1. Al5InAs3P3 (space group P3m1, no. 156): MACE-MPA-0 (machine-learned potential) Hill shear modulus 34.92 GPa, Young's modulus E in the Hill approximation 91.69 GPa, single-crystal elastic constant C11 139.9 GPa, single-crystal elastic constant C12 58.67 GPa, single-crystal elastic constant C13 47.35 GPa, single-crystal elastic constant C33 148.5 GPa
2. Pt2NbIn (space group P4/mmm, no. 123): DFT-HSE06 (remark: doubtful) mean carrier speed at the Fermi energy 5.956 10⁵ m/s
3. gray As (space group R-3m, no. 166), -2.4% equibiaxial strain in (0001): rev-vdW-DF2 (remark: without LO-TO splitting) highest optical phonon frequency at Γ 244 cm^-1 [experimental value: As (R-3m): highest zone-centre phonon 256 cm⁻¹ (at room temperature, by Raman spectroscopy, on a single crystal)]
4. CaMg2Ir (space group Cmcm), -1% biaxial strain in the (001) plane: DFT (LDA) average DOS within approximately ±0.2 eV of the Fermi level 0.401 states/eV per atom
5. MgZrNi2Sb2 (space group R3m): SevenNet-0 (machine-learned potential) (remark: without LO-TO splitting) highest optical phonon frequency at Γ 217 cm^-1
6. AgCsSe (space group Cmcm, no. 63): DFT-HSE06 (remark: doubtful) direction-averaged hole mass mh (harmonic mean) 1.343 m0
7. Cu2GaAlSe4 (space group Aem2): PET-OMat-S (machine-learned potential) mean atomic volume 23 Å3/atom
8. Hf3Fe4Sn (space group R-3m): r2SCAN+rVV10 computed minimum direct energy gap 0.552 eV
9. CGeSi3 (space group C2/m, no. 12), pressure: 8 GPa: DFT-r2SCAN computed band-gap energy 0.0 eV
10. KCN (space group R3m, no. 160): BLYP direction-averaged hole mass mh (harmonic mean) 3.663 m0
11. CrMn2I6 (space group C2/m), -0.5% biaxial strain in the (001) plane: DFT-HSE06 computed band-gap energy 1.9 eV
12. Al3Se4 (space group R-3m, no. 166), in the In3Se4 lattice: DFT-r2SCAN computed band-gap energy 0.0 eV
13. Pd4Ta (space group I4/m, no. 87): DFT-PBEsol mean atomic volume 15 Å3/atom
14. C2H6Cd (space group P21/c, no. 14): vdW-DF3-opt2 mean atomic volume 10 Å3/atom [experimental value: volume 11.16 Å³/atom (150 K, diffraction)]
15. Ag6CaSb2 (space group P4/mmm, no. 123): HSEsol+SOC computed band-gap energy 0.0 eV
16. Mg2C (space group Fm-3m): PBEsol+D3(BJ) direction-averaged hole mass mh (harmonic mean) 0.678 m0
17. C15Bi2O15W3 (space group P-1, no. 2): rVV10 (remark: without LO-TO splitting) highest optical phonon frequency at Γ 2043 cm^-1
18. GaCuMg4 (space group I422, no. 97), +1.6% equibiaxial strain in (110): vdW-DF-cx (remark: doubtful) energy relative to the unstrained structure 3.016 meV/atom
19. CrRbS2O8 (space group P-3, no. 147): DFT-HSE06 lattice constant a 4.827 Å, lattice constant c 8.511 Å, density 3.187 g cm⁻³, nearest-neighbor distance averaged over all atoms 1.631 Å [experimental value: a = 4.785, c = 8.368 Å (298 K, neutron powder diffraction)]
20. Ta2TiYO8 (space group P2, no. 3): DFT-PBEsol formation energy from the elements -3.1 eV/atom
21. TaBiPb2O6 (space group P4/mmm, no. 123), pressure: 2 GPa: DFT-r2SCAN mean atomic volume 15 Å3/atom
22. Co2NiTi (space group P4/mmm, no. 123): SOGGA11 computed band-gap energy 0.0 eV
23. TlGeBiI6 (space group P312, no. 149), in the CsGeBiI6 lattice: DFT-r2SCAN (remark: doubtful) electron effective mass m* 0.39 m0
24. Lu2AsTe (space group P63/mmc, no. 194): MACE-MPA-0 (machine-learned potential) Hill shear modulus 34.39 GPa, Young's modulus E in the Hill approximation 86.83 GPa, single-crystal elastic constant C11 109.3 GPa, single-crystal elastic constant C12 35.00 GPa, single-crystal elastic constant C13 44.28 GPa, single-crystal elastic constant C33 84.35 GPa
25. InPt6Pd2 (space group Imm2, no. 44), +0.75% equibiaxial strain in (100): DFT-HSE06 computed band-gap energy 0.0 eV
26. LaIrBiO6 (space group P-31c): SevenNet-l3i5 (machine-learned potential) formation energy from the elements -1.6 eV/atom
27. BiY4Te3 (space group Pmmm, no. 47): DFT-r2SCAN computed band-gap energy 0.0 eV
28. ordered In0.6Ga0.4N (space group C2/m, no. 12): DFT-r2SCAN electron effective mass m* 0.11 m0
29. Rh2CuSe4 (space group Fd-3m, no. 227): MACE-MPA-0 (machine-learned potential) mean atomic volume 20 Å3/atom
30. Ba5Sn (space group P4/mmm), on the lattice of Ba5Ga: HSEsol (remark: doubtful) average DOS within approximately ±0.2 eV of the Fermi level 1.084 states/eV per atom
31. NaScS2 (space group R-3m), -3% uniaxial strain along [11-20]: DFT-PBEsol mean atomic volume 19 Å3/atom
32. Ca3TaTi2O9 (space group P-3m1): DFT-r2SCAN computed band-gap energy 0.0 eV